Simulation summary

Cu2ZnO4 (I41/a)
functional: r²SCAN
V/N: 9.7 Å³/atom

Mg2CdSb2 (Cm)
functional: r2SCAN+rVV10
V/N: 26.3 Å³/atom

Ag2BaSnS4 (I222)
functional: GGA-PBE
V/N: 26.1 Å³/atom
measured: volume 24.78 Å³/atom (diffraction)

NbS2Cl2 (C2/m)
functional: r2SCAN+rVV10
V/N: 21.6 Å³/atom
measured: volume 21.75 Å³/atom (diffraction)

Na2CaO2 (Cc)
functional: r²SCAN
V/N: 14.8 Å³/atom

BaZnBiSb (Cmcm), no spin
functional: r²SCAN
V/N: 31.6 Å³/atom

trigonal AcHfTaO6 (No. 149)
functional: r²SCAN
V/N: 15.0 Å³/atom

V2MoI6 (P-31m)
functional: r2SCAN+U+rVV10
V/N: 32.6 Å³/atom

rhombohedral Hf2ZrN2 (No. 166)
functional: r²SCAN
V/N: 14.1 Å³/atom

tetragonal Ni3Ga4 (No. 123)
functional: r²SCAN
V/N: 13.1 Å³/atom
measured: Ni3Ga4 (Ia-3d): volume 13.27 Å³/atom (diffraction)

rhombohedral CaMgP2Se6 (No. 148)
functional: r2SCAN+rVV10
V/N: 25.4 Å³/atom

orthorhombic BiCmBr6 (No. 38)
functional: r2SCAN+rVV10
V/N: 29.4 Å³/atom

cubic LiLa2Cd (No. 225)
functional: r²SCAN
V/N: 30.1 Å³/atom

hexagonal SrGdPt8B2 (No. 191)
functional: r²SCAN
V/N: 16.4 Å³/atom

orthorhombic LiBiO2 (No. 72)
functional: r²SCAN
V/N: 15.8 Å³/atom
measured: volume 14.51 Å³/atom (diffraction)

Pb3PdO4 (I4mm)
functional: HSE06+D3
V/N: 18.3 Å³/atom

rhombohedral CrMnGaC (No. 160)
functional: GGA-PBE
V/N: 11.2 Å³/atom

tetragonal LiHfPS (No. 129)
functional: r2SCAN+rVV10
V/N: 18.5 Å³/atom

tetragonal Yb2VO4 (No. 138)
functional: HSE
V/N: 12.3 Å³/atom

GdNi2Ge2 (I4/mmm)
functional: r²SCAN
V/N: 16.1 Å³/atom

FeMo2O6 (P-421m)
functional: r2SCAN+U
V/N: 11.1 Å³/atom

triclinic Li2Mo3S4 (No. 1)
functional: GGA-PBE
V/N: 16.5 Å³/atom

orthorhombic Ba3SnO4(O2) (No. 65)
functional: HSE
V/N: 16.6 Å³/atom

cubic NaBa4B3N6 (No. 229)
functional: r²SCAN
V/N: 17.7 Å³/atom
measured: volume 17.72 Å³/atom (diffraction)

LiOsO3 (Pmma)
functional: r²SCAN
V/N: 10.4 Å³/atom

LiMgRhPd (F-43m)
functional: GGA-PBE
V/N: 14.4 Å³/atom

K2NiF4-type dicalcium silicate (No. 139)
functional: HSE
V/N: 10.6 Å³/atom
measured: Ca2SiO4 (P21/c): volume 12.37 Å³/atom (diffraction)

Cu7O8 (Fmmm)
functional: r²SCAN
V/N: 11.1 Å³/atom

rhombohedral Rb4BeP2 (No. 166)
functional: r²SCAN
V/N: 36.2 Å³/atom

cubic EuPtSb (No. 216)
functional: r²SCAN
V/N: 25.5 Å³/atom

hexagonal Cs2SnGe3O9 (No. 176)
functional: r²SCAN
V/N: 16.2 Å³/atom
measured: volume 16.06 Å³/atom (diffraction)

orthorhombic iron(II,III) oxide (Fe3O4) (No. 36)
functional: r2SCAN+U
V/N: 9.9 Å³/atom
measured: Fe3O4 (Fd-3m): volume 10.56 Å³/atom (diffraction)